ScMg14Ag in P4/mmm by r²SCAN → nearest-neighbour bond length d(Mg–Ag) 2.94 Å, closest Mg–Mg contact distance 3.01 Å, nearest-neighbour bond length d(Sc–Mg) 3.10 Å
ZnCoFe4O8 in F-43m by r2SCAN+U → spontaneous magnetization 1.31 T; vs measured: Co0.5Zn0.5Fe2O4 (alloy, Fd-3m): saturation moment per atom = 0.8286 μB (nanostructure, 4 K, VSM to 10 T)
Fr3Cu3Sb2 in R-3m by r2SCAN+rVV10 shifted to the HSE06 gap → long-wavelength refractive index 2.67, optical dielectric constant 7.11, refractive index at 589 nm 3.22, birefringence Δn at long wavelengths 0.062, Δn(589 nm) 0.188, energy at which direct absorption first reaches 1 per micrometre 1.85 eV
CrRhIr6 in P4/mmm by r²SCAN → max. atomic-sphere spin moment ms 2.34 Bohr magnetons
AcFeO3 in Imma by r2SCAN+U shifted to the HSE06 gap → energy at which direct absorption first reaches 1 per micrometre 3.78 eV, calculated optical absorption onset relative to Eg 0.09 eV, energy at which direct absorption first reaches 10 per micrometre 3.92 eV, α_direct at λ = 589 nm 0.00 per μm, ideal PCE at 0.5 μm absorber thickness (direct transitions only) 0.3 %
Ti6BTe2 in P-62m by r²SCAN → Bader partial charge averaged over Ti sites 0.93 e, Bader partial charge averaged over B sites -2.18 e, Bader partial charge averaged over Te sites -1.71 e
SrY2CrN4 in Cmcm by r²SCAN → average Bader volume of Sr 17.8 Å³, average Bader volume of Y 13.1 Å³, average Bader volume of Cr 8.8 Å³, average Bader volume of N 16.4 Å³
La2Ga2Sn in P4/mbm by r²SCAN → plasma frequency 2.37 eV, root mean square (RMS) electron velocity on the Fermi surface 3.82 ×10⁵ m/s, ρ·λ 39.4 ×10⁻¹⁶ Ω m², plasma frequency along the direction where it is lowest 1.80 eV, Drude plasma energy (maximum over directions) 2.61 eV, resistivity–mean free path product along the best axis 35.4 ×10⁻¹⁶ Ω m²